According to HISS, PtRhCuAl in P4₂/mmc, #131 has a computed bandgap of 0.00 eV.
At the optB88-vdW level, Li₃LaBi₂ in P3̄m1, #164 (remark: without LO-TO splitting) shows a maximum zone-center phonon frequency (no LO-TO splitting) of 371 cm-1.
At the HSE06 hybrid DFT level, K₂Ag₂ThS₄ in C2/m, #12 (uniaxial strain ∥ [100]: +1.6%, transverse dimensions constant) shows a lowest ω_opt(Γ) (< 0 if imaginary) of 56.21 cm-1.
At the GGA-PBEsol level, Ag₂Sc₂S₃Se in C2, #5 (-1% equibiaxial strain in (001)) shows a strain energy per atom of 0.628 meV atom⁻¹ and an average in-plane normal stress (+ tensile, − compressive) of -0.417 GPa.
According to HSE03+SOC, Ta9Sn2Pb in C2/m (-3.6% biaxial strain in the (100) plane) has a mean atomic volume of 18.5 A^3/atom.
According to GGA-PBEsol, Ta2Zr2GeSi in P4mm has a DOS within ~0.2 eV of EF of 0.662 states/eV per atom.
According to GGA-PBEsol, Li₂O in P4₂/mnm, #136 (-1.5% strain applied along the [100] axis) has a mean atomic volume of 9.4 A^3/atom. As measured, unstrained Li2O (Fm-3m) has a volume of 8.18 Å³/atom (diffraction).
According to MS2, LuPd2Ge2 in I4/mmm has a DOS within ~0.2 eV of EF of 0.500 states/eV per atom.
According to MACE-MPA-0 (machine-learned potential), B3As2Sb in Imm2 (+3% uniaxial strain along [010]) has a mean atomic volume of 15.4 A^3/atom.
At the PBEsol+SOC level, CaRhGa in P4/nmm, #129 shows a DOS within ~0.2 eV of EF of 0.323 states/eV per atom.
According to GAM, PdNi₂Ge₄ in R3̄m, #166 (+4.5% equibiaxial strain in (0001)) has a mean atomic volume of 17.1 A^3/atom.
According to HSE06 hybrid DFT, Al₂PN in P4/mmm, #123 has a DOS within ~0.4 eV of EF of 0.112 states/eV per atom and a highest phonon frequency at q = 0 for the cell used in the calculation of 560.9 cm-1.
According to r2SCAN meta-GGA, LaNi₄In in F4̄3m, #216 has a DOS within ~0.2 eV of EF of 0.568 states/eV per atom.
According to mBEEF, CaLuGaSi in Amm2, #38 (lattice parameters set to CaLaGaSi values) (remark: doubtful) has a mean carrier speed at the Fermi energy of 2.944 10⁵ m/s.
According to HSE06 hybrid DFT, CdIn₂GeO₆ in R3̄, #148 has a computed minimum direct band gap of 2.651 eV.
According to GGA-PBEsol, AlTaO4 in C2/m has a lowest ω_opt(Γ) (< 0 if imaginary) of 93.21 cm-1, an orientation-averaged phonon thermal conductivity at 300 K of 16.48 W/(m K) and a κl,avg (300 K, no isotope scattering) of 16.49 W/(m K). In experiments on it, the thermal conductivity is 3.9 W/(m K) (polycrystal, 94.5% dense, 298 K, laser flash with DSC heat capacity).
At the GGA-PBEsol level, Lu₄S₄TeSe in C2/m, #12 shows a compression modulus of 53 GPa.
At the GGA-PBEsol level, WMoIrCo in Pmmm, #47 (+1.2% equibiaxial strain in (001)) shows a lowest ω_opt(Γ) (< 0 if imaginary) of 122.0 cm-1.
At the GGA-PBEsol level, VRhZn in P4/nmm, #129 (-1% equibiaxial strain in (001)) shows a lowest ω_opt(Γ) (< 0 if imaginary) of 96.76 cm-1.
At the PBEsol on HSE06 bands+SOC level, ZnO in I4cm, #108 shows a mean mobility of electrons over crystal directions at 300 K of 206.4 cm²/Vs, an electron mobility (⊥ c, 300 K) of 216.3 cm²/Vs, an electron mobility parallel to c at 300 K of 186.7 cm²/Vs, an electron mobility μn (avg. in strained plane, T = 300 K) of 201.5 cm²/Vs and an out-of-plane electron mobility at 300 K under in-plane strain of 216.3 cm²/Vs. Experimentally, ZnO (wurtzite, P63mc) has an electron mobility of 150 cm²/(V s) (single crystal, in the basal plane, 300 K, Hall mobility) and an electron mobility of 170 cm²/(V s) (single crystal, along c, 300 K, Hall mobility). Experimentally, ZnO (zincite, P63mc) has an electron mobility of 200 cm²/(V s) (lattice mobility).
At the PET-MAD-S 1.6 (machine-learned potential) level, rock-salt ZrN in Fm3̄m, #225 (+0.8% equibiaxial strain in (110)) shows a mean atomic volume of 12.3 A^3/atom. As measured, unstrained ZrN (Fm-3m) has a volume of 11.99 Å³/atom (diffraction).
At the r2SCAN meta-GGA level, In2Al3As4Sb in R3m shows a mean atomic volume of 26.3 A^3/atom.
At the HSE06+BSE level, RbCd₂BO₃Br₂ in R32, #155 shows a binding energy Eb of the lowest-energy direct exciton of 1.154 eV, a lowest optically allowed excitonic transition energy of 3.664 eV and a refractive index at 589 nm including excitonic effects of 1.738.
At the GGA-PBEsol level, Ti2VC2Si in P63mc shows an E_f of -0.83 eV atom⁻¹.
According to PBEsol+U, NbVMoO8 in Cm (remark: doubtful: it includes the strain energy of another functional's geometry) has a formation energy referenced to the Cm phases of V₂MoO₈ and Nb₂MoO₈ of 7.998 meV atom⁻¹.
According to r²SCAN+D3(BJ)-ATM, ZrTiSe₃S₃ in Pm, #6 (remark: doubtful) has a directionally averaged hole effective mass (harmonic mean) of 0.524 m_e.
According to GGA-PBEsol, ZnPd₂Al₄ in Cmmm, #65 has an E_f of -0.49 eV atom⁻¹.
At the r2SCAN meta-GGA level, PbSiP₂ in I4̄2d, #122 shows an E_f of -0.07 eV atom⁻¹.
According to WC, RbAu2PS4 in I222 has a mean atomic volume of 25.1 A^3/atom.
According to HISS+SOC, La3CoSn in Pm-3m (-1.6% biaxial strain in the (111) plane) has a computed bandgap of 0.00 eV.
At the rVV10 level, Ti₂GeAsTe₂ in P4̄m2, #115 shows a mean atomic volume of 22.4 A^3/atom.
According to r2SCAN meta-GGA, NiAu₃ in P4/mmm, #123 (-3% equibiaxial strain in (001)) (remark: without LO-TO splitting) has a maximum zone-center phonon frequency (no LO-TO splitting) of 216 cm-1.